r2SCAN, averaged at 300 K run on RhAlO3 [P63/mmc] finished: mean hole mass = 6.10 mₑ
r2SCAN+rVV10, averaged at 300 K run on CdSrK2Sb2 [Pmc21] finished: mean hole mass = 0.62 mₑ
r2SCAN, averaged at 300 K run on monoclinic sodium antimony disulfide finished: mean hole mass = 0.31 mₑ
r2SCAN+D4, averaged at 300 K run on HfNI (hafnium nitride iodide) [Pmmn] finished: mean hole mass = 0.44 mₑ
a calculation of effective masses (r2SCAN on HSE06+D3's structure, without spin-orbit coupling) run on WS2 (tungsten disulphide) [R3m] finished: mean hole mass = 0.57 mₑ, density-of-states mass of the electrons = 1.69 mₑ, electron mass in the lightest direction = 0.42 mₑ, electron mass in the heaviest direction = 0.59 mₑ, electrons' distance to the next band at their edge = 1.41 eV, density-of-states mass of the holes = 0.57 mₑ; vs expt.: WS2 (single layer, P63/mmc): hole mass 0.4 m_e (monolayer, film, 110 K, ARPES)
r2SCAN, averaged at 300 K run on AuYO2 [R-3m] finished: mean hole mass = 1.03 mₑ
r2SCAN+rVV10, averaged at 300 K run on Hg2WO4 (mercurous tungstate) [C2/c] finished: mean hole mass = 1.56 mₑ
r2SCAN, averaged at 300 K run on Ga4GeS4 [I-4] finished: mean hole mass = 1.37 mₑ
r2SCAN, averaged at 300 K run on NbBiRa2O6 [R-3] finished: mean hole mass = 0.39 mₑ
r2SCAN, averaged at 300 K run on BeZn3S4 [Pm] finished: mean hole mass = 0.89 mₑ
r2SCAN, averaged at 300 K run on GeCl2 (germanium(II) chloride) [Pbcn] finished: mean hole mass = 0.90 mₑ
a calculation of effective masses (r2SCAN on HSE06's structure, without spin-orbit coupling) run on AlGaO3 [R32] finished: mean hole mass = 2.69 mₑ, density-of-states mass of the electrons = 0.34 mₑ, electron mass in the lightest direction = 0.34 mₑ, electron mass in the heaviest direction = 0.37 mₑ, electrons' distance to the next band at their edge = 3.65 eV, density-of-states mass of the holes = 7.98 mₑ
r2SCAN+rVV10, averaged at 300 K run on monoclinic InSe [C2/m] finished: mean hole mass = 0.34 mₑ; vs expt.: InSe (hexagonal): hole mass 0.5 m_e (in the basal plane)
r2SCAN, averaged at 300 K run on MoZrK2N4 [I-4] finished: mean hole mass = 1.45 mₑ
a calculation of effective masses (r2SCAN on HSE06's structure, without spin-orbit coupling) run on zinc silicate-II finished: mean hole mass = 5.41 mₑ, density-of-states mass of the electrons = 0.36 mₑ, electron mass in the lightest direction = 0.36 mₑ, electron mass in the heaviest direction = 0.38 mₑ, electrons' distance to the next band at their edge = 3.89 eV, density-of-states mass of the holes = 15.72 mₑ
a calculation of effective masses (r2SCAN on HSE06's structure, without spin-orbit coupling) run on rosiaite-type lead metaantimonate finished: mean hole mass = 0.73 mₑ, density-of-states mass of the electrons = 0.42 mₑ, electron mass in the lightest direction = 0.38 mₑ, electron mass in the heaviest direction = 0.58 mₑ, electrons' distance to the next band at their edge = 2.88 eV, density-of-states mass of the holes = 1.16 mₑ
r2SCAN+rVV10, averaged at 300 K run on SnSr4S5 [I4/m] finished: mean hole mass = 0.39 mₑ
a calculation of effective masses (r2SCAN on HSE06+D3's structure, without spin-orbit coupling) run on SnS (tin(II) sulfide) [Pnma] finished: mean hole mass = 0.28 mₑ, density-of-states mass of the electrons = 0.53 mₑ, electron mass in the lightest direction = 0.15 mₑ, electron mass in the heaviest direction = 0.33 mₑ, electrons' distance to the next band at their edge = 0.85 eV, density-of-states mass of the holes = 0.63 mₑ; vs expt.: hole mass 0.95 m_e (orthorhombic, density-of-states), electron mass 0.45 m_e (orthorhombic, density-of-states)
r2SCAN+rVV10, averaged at 300 K run on BiLiI4 [P2/c] finished: mean hole mass = 1.76 mₑ
r2SCAN+rVV10, averaged at 300 K run on MnCl3 (manganese trichloride) [Cc] finished: mean hole mass = 3.55 mₑ
r2SCAN, averaged at 300 K run on CaWO4 [I41/a] finished: mean hole mass = 3.20 mₑ
r2SCAN, averaged at 300 K run on chalcopyrite ZnSiAs2 [I-42d] finished: mean hole mass = 0.35 mₑ
r2SCAN, averaged at 300 K run on CdY2S4 thiospinel finished: mean hole mass = 1.09 mₑ
r2SCAN+rVV10, averaged at 300 K run on Cr2S3 [C2/m] finished: mean hole mass = 0.82 mₑ
a calculation of effective masses (r2SCAN on HSE06's structure, without spin-orbit coupling) run on SbB3O6 [C2] finished: mean hole mass = 2.81 mₑ, density-of-states mass of the electrons = 1.01 mₑ, electron mass in the lightest direction = 0.66 mₑ, electron mass in the heaviest direction = 1.49 mₑ, electrons' distance to the next band at their edge = 1.82 eV, density-of-states mass of the holes = 5.05 mₑ
r2SCAN+rVV10, averaged at 300 K run on orthorhombic SiSe2 [Ibam] finished: mean hole mass = 1.50 mₑ
r2SCAN, averaged at 300 K run on InBiS2Cl2 [P21/m] finished: mean hole mass = 2.25 mₑ
r2SCAN, averaged at 300 K run on Ca2AsI [R-3m] finished: mean hole mass = 1.69 mₑ
r2SCAN, averaged at 300 K run on Zr2Rb2O5 [C2/m] finished: mean hole mass = 3.60 mₑ
r2SCAN+rVV10, averaged at 300 K run on Ge2TeI2 [P-3m1] finished: mean hole mass = 0.38 mₑ
r2SCAN+D4, averaged at 300 K run on ZrHfN2I2 [Pmm2] finished: mean hole mass = 0.46 mₑ
a calculation of effective masses (r2SCAN on HSE06's structure, without spin-orbit coupling) run on NbBaO2N [Pmc21] finished: mean hole mass = 1.28 mₑ, density-of-states mass of the electrons = 1.24 mₑ, electron mass in the lightest direction = 0.71 mₑ, electron mass in the heaviest direction = 2.90 mₑ, electrons' distance to the next band at their edge = 0.34 eV, density-of-states mass of the holes = 4.17 mₑ